{"formula": "Bi4Al3GaO12", "sg": "P2", "xc": "DFT (PBEsol)", "V/N [Å^3/atom]": 13.4}
{"formula": "LiAl5S4Se4", "sg": "P-42m, No. 111", "xc": "r2SCAN meta-GGA", "V/N [Å^3/atom]": 22.7}
{"formula": "InGa2AlAs4", "sg": "I-4", "xc": "PET-OMat-S+D3(BJ) (machine-learned potential)", "V/N [Å^3/atom]": 24.2}
{"formula": "Y4InSe2S", "sg": "I4/mmm, No. 139", "xc": "PET-MAD-S 1.6 (machine-learned potential)", "V/N [Å^3/atom]": 25.2}
{"formula": "Pd2InSb", "sg": "P2_1/c, No. 14", "xc": "r2SCAN meta-GGA", "V/N [Å^3/atom]": 19.5}
{"formula": "antimony oxysulfide", "sg": "Cmc2_1, No. 36", "expt.": "Sb2OS2 (P-1): volume 22.01 Å³/atom (diffraction)", "xc": "r2SCAN meta-GGA", "V/N [Å^3/atom]": 22.2}
{"formula": "IrPt4", "sg": "I4/m", "xc": "r2SCAN meta-GGA", "V/N [Å^3/atom]": 15.1}
{"formula": "W2Mo", "sg": "I4/mmm, No. 139", "xc": "r2SCAN meta-GGA", "V/N [Å^3/atom]": 15.8}
{"formula": "Ge3AsP2", "sg": "C2/m, No. 12", "xc": "r2SCAN+D3(BJ)", "V/N [Å^3/atom]": 22.1}
{"formula": "Ce2Cu2In", "sg": "P4/mbm", "xc": "r2SCAN meta-GGA", "V/N [Å^3/atom]": 22.0}
{"formula": "Mg2CdZnTe4", "sg": "R3m, No. 160", "xc": "DFT (PBEsol)", "V/N [Å^3/atom]": 32.1}
{"formula": "Sn2PtS4Se2", "sg": "Cm, No. 8", "xc": "HSE06+D3", "V/N [Å^3/atom]": 23.0}